DFT results

## Sc5AsSe4 [Immm]
HSE06 results
calculated bandgap energy: 0.00 eV

## La<sub>4</sub>CSe<sub>3</sub> [P2/c], neutral lanthanum vacancy (next to 2 C and 4 Se), 32 atoms per supercell
r2SCAN results
N(E) within ~0.4 eV of E<sub>F</sub>: 0.319 states/eV per atom

## TiCoSi [P31m], substitutional lutetium impurity at the titanium site, 1 of 9 replaced
HSE06 results
ΔE<sub>sub</sub>: 1.04 eV

## (10-11)-oriented PdAg<sub>3</sub> surface [P6<sub>3</sub>/mmc], thickness t = 10.1 Å
LDA (VWN) results
N(E) within ~0.2 eV of E<sub>F</sub>: 0.269 states/eV per atom

## (11-20)-oriented BaMoF<sub>6</sub> surface [R-3m], thickness t = 7.5 Å
PBEsol results
IP: 5.03 eV

## FrNbF<sub>6</sub> [R-3]
PBEsol results
single-crystal elastic constant C33: 20.56 GPa
single-crystal elastic constant C44: 2.96 GPa
Voigt-Reuss-Hill Poisson ratio ν<sub>VRH</sub>: 0.178
speed of sound (longitudinal, polycrystalline): 1.727 km s⁻¹
shear sound speed (polycrystalline): 1.080 km s⁻¹
elastic Debye temperature θ<sub>D</sub>: 131.0 K

## (001)-oriented orthorhombic TlO<sub>4</sub>Cl surface [Pnma], thickness t = 3.7 Å
LDA results
IP: 7.32 eV

## beta-Al2TiO5 [Cmcm], W substituting for Ti, 1 in 6
DD-r2SCANH results
calculated max. energy gap near E<sub>F</sub>: 3.230 eV
calculated energy separation between the highest filled and lowest empty states: 2.665 eV
total magnetization of the cell: 2 μ_B

## AuAlS2 [C2/c], (001) surface, 5.8 Å film
r2SCAN+SOC results
IP: 6.03 eV

## (100)-oriented niobyl arsenate surface [P4/n], thickness t = 13.2 Å
r2SCAN results
surface energy γ: 1.14 J/m2

## CdHg<sub>2</sub>ZnTe<sub>4</sub> [P-42m], neutral zinc-on-mercury antisite defect, 32 atoms per supercell
r2SCAN50 results
calculated max. energy gap near E<sub>F</sub>: 3.258 eV
calculated energy separation between the highest filled and lowest empty states: 3.258 eV

## BaMnCoP<sub>2</sub> [I-4m2]
PET-OMat-S (machine-learned potential) results
lowest zone-center optical phonon frequency (negative if imaginary): 85.99 cm⁻¹

## CrB-type niobium monoboride
PBEsol+DMFT results
calculated bandgap energy: 0.00 eV
measured: band gap 0 eV (a metal, no gap)

## Hg<sub>3</sub>PI<sub>3</sub> [Pm], substitutional cadmium impurity at the mercury site (2-fold site), 1 of 12 replaced
B3PW91 results
calculated max. energy gap near E<sub>F</sub>: 1.989 eV
calculated energy separation between the highest filled and lowest empty states: 1.989 eV

## SrPd12 [Immm], neutral N interstitial, 26-atom cell, Pd-rich
r2SCAN+D3(BJ) results
remark: doubtful: it includes the strain energy of another functional's geometry
ΔE<sub>f</sub>: 0.73 eV

## Cu<sub>2</sub>Al<sub>2</sub>Se<sub>2</sub>TeS [P1]
MS0 results
formation energy from the elements: -0.64 eV per atom

## Mg6Ga2N [Fm-3m], (111) surface, 9.9 Å film
rev-vdW-DF2 results
remark: doubtful: it includes the strain energy of another functional's geometry
surface energy γ: 0.74 J/m2

## (010)-oriented PbCdSn<sub>2</sub>Te<sub>4</sub> surface [C2/m], thickness t = 4.4 Å
PBEsol results
surface energy γ: 0.21 J/m2

## ordered GaTe<sub>0.5</sub>S<sub>0.5</sub> [Cm], substitutional silicon impurity at the gallium site (site 1 of 6), 1 of 18 replaced
PBEsol+D3 results
remark: doubtful: it includes the strain energy of another functional's geometry
ΔE<sub>sub</sub>: 1.16 eV

## In7As2Sb5 [C2/m]
optPBE-vdW results
N(E) within ~0.4 eV of E<sub>F</sub>: 0.568 states/eV per atom

## Ca<sub>2</sub>Pd<sub>3</sub>Sb<sub>2</sub> [C2/m], neutral antimony vacancy, 28 atoms per supercell
r2SCAN+SOC results
N(E) within ~0.4 eV of E<sub>F</sub>: 0.377 states/eV per atom

## CrCo<sub>5</sub> [Amm2]
PBEsol results
remark: doubtful
net magnetic moment μ: 0.75 μB per atom

## PtNi<sub>2</sub>, (001) thin film, approximately 11 Å thick
HSE12s results
remark: doubtful: the cells may be in different spin or electronic states, so their differences needn't come from the stated change
workfunction: 4.63 eV

## Y<sub>2</sub>PdGa [Fm-3m], substitutional lanthanum impurity at the yttrium site, 1 of 16 replaced
PBEsol results
ΔE<sub>sub</sub>: 0.43 eV